Simulation summary

According to DFT-r2SCAN, the Ni3Fe3B2 (1 0 1) surface in P21 has a surface energy of 2.48 J/m². According to r²SCAN+U, Mn3Li2F8 in P4332 has an energy of formation of -2.98 eV per atom. According to r²SCANh, InHf3N in Cmcm has an energy of formation of -0.98 eV per atom. According to a learned potential, on slabs that it relaxed and DFT didn't, Sc3SiN2 in P63/mmc (face: (0 0 1)) has a mean surface energy of the equilibrium shape, from slabs that a learned potential relaxed and DFT didn't of 1.90 J/m², a share of the equilibrium shape on its main form of face, from slabs that a learned potential relaxed and DFT didn't of 53 %, a flatness of the equilibrium shape, from slabs that a learned potential relaxed and DFT didn't of 1, an elongation of the equilibrium shape, from slabs that a learned potential relaxed and DFT didn't of 1.5, a sphericity of the equilibrium shape, from slabs that a learned potential relaxed and DFT didn't of 0.92 and a share of the equilibrium shape on {001}, from slabs that a learned potential relaxed and DFT didn't of 4 %. According to DFT-r2SCAN, Sn2GaFe3 in P6/mmm has a shear modulus of 63 GPa and a Young's modulus of 157 GPa. According to DFT-r2SCAN, Al8In3TlP12 in P1 has a net moment of 0.00 μB per atom. According to DFT-r2SCAN, the NbSmN2 (1 1 0) surface in Pnma has a surface energy of 1.67 J/m². At the DFT-HSE06 level, GeS in Cmcm shows a computed band gap of 0.60 eV. As measured, GeS (Pnma) has a band gap of 1.59 eV (single crystal, room-temperature absorption). According to DFT-r2SCAN, Ga3InN4 in Cm has an energy of formation of -0.46 eV per atom. At the r²SCAN+rVV10 level, La2CaTe4 in I-42d shows a net moment of 0.00 μB per atom. At the r²SCAN+rVV10 level, GaNdSb2 in I-42d shows a shear modulus of 38 GPa and a Young's modulus of 96 GPa. According to a learned potential, quasi-harmonic to first order, on a structure that the potential relaxed and DFT didn't, Zr5Si3N in P63/mcm has a mean linear thermal expansion at 300 K by a learned potential of 7.4 10⁻⁶/K, a mean linear thermal expansion from 300 to 1000 K by a learned potential of 8.1 10⁻⁶/K, a mean Grüneisen parameter at 300 K by a learned potential of 1.63, a thermal pressure coefficient at 300 K by a learned potential of 3.53 MPa/K, a thermal expansion along a at 300 K by a learned potential of 4.3 10⁻⁶/K and a thermal expansion along b at 300 K by a learned potential of 4.3 10⁻⁶/K.